{"compound": "Sr3Zn3BiAs2H3", "space_group": "R3", "method": "PBEsol+U", "volume [Å³/atom]": 19}
{"compound": "FePt", "space_group": "Amm2", "method": "r²SCAN", "volume [Å³/atom]": 14, "observed": "FePt (P4/mmm): volume = 13.80 Å³/atom (diffraction)"}
{"compound": "AgAsCu2S4", "space_group": "Pmn21", "method": "r²SCAN", "volume [Å³/atom]": 19}
{"compound": "BaCu2Si", "space_group": "R-3m", "method": "HSE06", "volume [Å³/atom]": 22}
{"compound": "SiSn", "space_group": "P63mc", "system": "+2% biaxial strain in the (0001) plane", "method": "r²SCAN", "volume [Å³/atom]": 28}
{"compound": "Cu2Ga2SSe3", "space_group": "C2", "system": "under an applied pressure of 4 GPa", "method": "PET-OMat-S+D3(BJ) (machine-learned potential)", "volume [Å³/atom]": 20}
{"compound": "CuC2N3", "space_group": "Cmcm", "method": "MACE-MPA-0+D3(BJ) (machine-learned potential)", "remark": "doubtful: it relaxed to a cell whose proportions differ from the given one's by over 8%", "volume [Å³/atom]": 13}
{"compound": "lanthanum oxytelluride (La2O2Te)", "space_group": "I4/mmm", "method": "PBEsol", "volume [Å³/atom]": 22, "observed": "volume = 22.26 Å³/atom (diffraction)"}